CdI2-type NiO2 was studied in r²SCAN+U, where its volumetric mass density equals 4.89 g/cc and its ΔE vs. competing phases equals 145 meV per atom.
KIn(SO4)2 [R-3] was studied in r²SCAN, where its magnetic moment per atom equals 0.00 Bohr magnetons per atom.
Cs2Si2S5 [P-43m] was studied in PBE, where its volumetric mass density equals 2.48 g/cc, its ΔE vs. competing phases equals -25 meV per atom and its cohesive energy Ec equals 3.90 eV atom⁻¹.
CaCuP [P63/mmc] was studied in r²SCAN, where its volumetric mass density equals 4.07 g/cc, its ΔE vs. competing phases equals -133 meV per atom and its cohesive energy Ec equals 4.12 eV atom⁻¹.
RbTlAu2Br6 [P21/m] was studied in r²SCAN+rVV10, where its volumetric mass density equals 6.06 g/cc, its ΔE vs. competing phases equals 2 meV per atom and its cohesive energy Ec equals 2.70 eV atom⁻¹.
Cs5GdS4 [P42mc] was studied in PBE, where its formation energy equals -1.31 eV atom⁻¹.
CsCr2S2 [I4/mmm] was studied in PBE, where its formation energy equals -0.70 eV atom⁻¹.
Within r²SCAN, LiCd4Bi3 [R-3m] is found to have an incompressibility of 31 GPa.
Within the free ion's multiplets, LiEuS2 [R-3m] is found to have a free-ion μ_eff of the f ion at 300 K of 3.1 Bohr magnetons.
Within PBE+U, NaFeO2 [I-42d] is found to have an E(lowest non-altermagnetic order) − E(lowest altermagnetic order) of 75.8 meV per magnetic atom and a largest altermagnetic splitting between spin-up and spin-down bands of 0.14 eV.
CrBO3 [Pnma] (compare: structure) was studied in PBEsol, where its V0 (PBEsol) equals 8.79 Å3/atom, its PBEsol formation energy equals -2.161 eV atom⁻¹ and its maximum atomic moment m_max at the PBEsol level equals 2.30 Bohr magnetons. In the lab, CrBO3 (R-3c) shows a volume of 8.59 Å³/atom (diffraction).
Bi2O2S [I4/mmm] was studied in HSE06, where its calculated band gap equals 1.51 eV.
Within HSE06, RuSbAs [Pmn21] is found to have a calculated smallest direct gap of 1.18 eV.
Within r²SCAN, KCu2F5 [Pmc21] is found to have a magnetic moment per atom of 0.00 Bohr magnetons per atom.
WCl3 [R-3] was studied in r²SCAN+U+rVV10, where its formation energy equals -1.08 eV atom⁻¹.
AgTcCl6 [P-1] was studied in r²SCAN+rVV10, where its V/N equals 22.4 Å3/atom.
Y2InAs [Cmcm] (compare: mixture) was studied in PBEsol, where its V0 (PBEsol) equals 25.51 Å3/atom and its PBEsol formation energy equals -1.033 eV atom⁻¹.
Within r²SCAN, Ba2MgHfTe5 [Cmc21] is found to have a V/N of 35.6 Å3/atom.
LiRh [Pm-3m] was studied in r²SCAN, where its volumetric mass density equals 7.57 g/cc, its cohesive energy Ec equals 3.43 eV atom⁻¹ and its DOS at EF equals 0.889 per eV per atom.
1T-TiSeS [P3m1] was studied in r²SCAN+rVV10, where its volumetric mass density equals 4.25 g/cc, its ΔE vs. competing phases equals -3 meV per atom, its cohesive energy Ec equals 4.98 eV atom⁻¹ and its DOS at EF equals 0.11 per eV per atom.
Within r²SCAN, VCrB4 [P6/mmm] (spin-restricted) is found to have a V/N of 7.6 Å3/atom.
Within r²SCAN, AgCl2 [Pnnm] is found to have a magnetic moment per atom of 0.33 Bohr magnetons per atom.
quadruple perovskite CaCu3Fe4O12 [Im-3] was studied in r²SCANh, where its calculated band gap equals 0.00 eV.
Within r²SCAN, LiBeSbO4 [Imma] is found to have a modulus of elasticity in shear of 99.9 GPa and a Young's modulus of 242 GPa.